1. tetragonal Ba2SrTi3O9 (space group No. 99), neutral Ti vacancy (site 3 of 3), 30 atoms/cell: LDA (remark: doubtful: the moment doesn't fit the electron count, so bands are partly filled on this k-mesh) net spin moment of the cell 3.668 μB, largest spin moment on one atom 0.513 μB
2. monoclinic RuCoSi2 (space group No. 4): LDA density of states within about 0.2 eV of the Fermi level 0.831 states/eV per atom, largest spin moment on one atom 0.001 μB
3. tetragonal BaClBr (space group No. 129), (100) surface, slab thickness = 9.9 Å: SCAN ionization energy 7.08 eV
4. orthorhombic TiIrO4 (space group No. 65), (100) surface, slab thickness = 9.6 Å: r²SCAN work function 5.98 eV
5. defect chalcopyrite HgGa2Se4 (space group I-4), Al substituting for Ga (site 2 of 2), 1 in 10: HSE06@PBE calculated widest gap near the Fermi level 1.801 eV, calculated gap between filled and empty levels 1.801 eV; vs experimental value: undoped HgGa2Se4 (I-4): band gap 1.95 eV
6. BaSrCuO3 (space group Imm2): LDA density of states within about 0.2 eV of the Fermi level 0.118 states/eV per atom
7. NbMo2 (space group Fmmm), (100) surface, 4.8 Å film: RPBE (remark: doubtful: it includes the strain energy of another functional's geometry) surface energy 3.06 J/m²
8. CdMgTe2 (space group P-4m2): r²SCAN hole mass (harmonic mean over directions) 0.336 m_e